ScPt5Si (space group P4/mmm), (112) surface; r²SCAN; electron work function: 5.11 eV
K$_2$SrV$_4$O$_{12}$ (space group #125); r2SCAN+U; mass density: 2.94 g/cm3; energy above the lowest-energy combination of other phases: -3 meV/atom
Er$_2$Sn$_2$O$_7$ (space group #227); r²SCAN (remark: 4f moments left out); net magnetic moment μ: 0.00 Bohr magnetons per atom
Cd$_2$Ge$_2$As$_3$P (space group #5); DD-r2SCANH with spin-orbit coupling; calculated band gap: 0.66 eV
Ba$_3$SrSb$_2$O$_9$ (space group #2), (01$\bar{1}$)-oriented surface; r²SCAN (remark: may be polar); specific surface energy: 1.07 J/m^2
Ta$_4$CN (space group #12); r²SCAN; bulk elastic modulus: 281 GPa
Ti6Ir7Ga16 (space group Fm-3m); r²SCAN; modulus of rigidity (G): 58 GPa
Co$_6$Al$_{19}$ (space group #12); r²SCAN; mass density: 4.06 g/cm3; energy above the lowest-energy combination of other phases: 9 meV/atom; atomisation energy per atom: 4.21 eV/atom; electronic DOS g(E$_F$): 0.27 per eV per atom
YInO3 (space group P63cm); r²SCAN; flatness of the minimum-surface-energy crystal shape: 1; average surface energy of the equilibrium crystal shape: 1.27 J/m^2
Ga$_2$Al$_4$O$_9$ (space group #165), (11$\bar{2}$3)-oriented surface; r²SCAN; specific surface energy: 1.93 J/m^2
Lu$_7$Nb$_8$VC$_{16}$ (space group #2), compare: mixture; LDA against the same mixture relaxed again; LDA decomposition energy (compound minus competing-phase mixture): 33 meV/atom
Tl2TeO3 (space group P21/c); DD-r2SCANH with spin-orbit coupling; calculated band gap: 3.56 eV
Zr$_5$Co$_4$Ni (space group #63); r2SCAN, from the Fermi surface; mean plasma energy ħω_p: 2.09 eV
Zr$_2$Fe$_3$Ge (space group #194), (0001)-oriented surface; r²SCAN; oxygen adsorption energy calculated with the r²SCAN functional: -2.274 eV
AgNO3 (space group R-3c); HSE06 with spin-orbit coupling where it matters, at 300 K; m*$_{DOS}$,e (HSE06): 2.88 m_e
Ca3SiBr2 (space group Immm), (001) surface; r2SCAN+rVV10; specific surface energy: 0.33 J/m^2
Al1 B2 Bi1 O6 (space group R-3); HSEsol; net magnetic moment μ: 0.00 Bohr magnetons per atom
MnIrO$_4$ (space group #109); r2SCAN+rVV10; cell volume per atom: 9.9 A^3/atom
Ca$_2$SeS (space group #166); r2SCAN+rVV10; modulus of rigidity (G): 41 GPa; Young's modulus: 99 GPa
Ca(N$_3$)$_2$ (space group #70); r2SCAN+rVV10; heat of formation: -0.27 eV/atom [observed: formation enthalpy 3.5 kcal/mol (298 K)]
Cd (space group Fm-3m), no spin; r²SCAN; cell volume per atom: 21.7 A^3/atom [observed: Cd (P63/mmc): volume 21.59 Å³/atom (diffraction)]
alpha-MoSi$_2$ (space group #139), (103)-oriented surface; r²SCAN; electron work function: 4.59 eV [observed: MoSi2 (I4/mmm): work function 4.73 eV]
HgBeS$_2$ (space group #122), (102)-oriented surface; r²SCAN; ionization potential (IP): 6.32 eV
Fe$_3$PtN (space group #221), (110)-oriented surface; r²SCAN; specific surface energy: 2.01 J/m^2
Y2MnSi2 (space group C2/m); r²SCAN; formation energy E$_f$ of the most favorable swap defect between two different elements: 2.54 eV
Ca$_3$Ga$_4$O$_9$ (space group #2); HSE; heat of formation: -2.41 eV/atom
NbBe (space group Cmcm); r²SCAN; heat of formation: -0.15 eV/atom
ZrS (space group P4/nmm), (001) surface; r²SCAN; specific surface energy: 0.35 J/m^2
Sr$_3$GeS$_4$ (space group #31); HSE; calculated smallest direct gap: 2.75 eV; calculated band-gap energy (incl. SOC): 2.74 eV
TbHfON (space group #160); r²SCAN; mass density: 11.80 g/cm3; energy above the lowest-energy combination of other phases: 233 meV/atom; electronic DOS g(E$_F$): 0.23 per eV per atom
MnPd3Pt4 (space group I4/mmm); r²SCAN; net magnetic moment μ: 0.74 Bohr magnetons per atom
FeSbSe (space group #14), temperature: 300, doping: 20; r2SCAN's bands with HSE06's correction to the gap (with spin-orbit coupling); calculated signed energy gap E$_g$ including SOC (negative for overlapping bands): 1.18 eV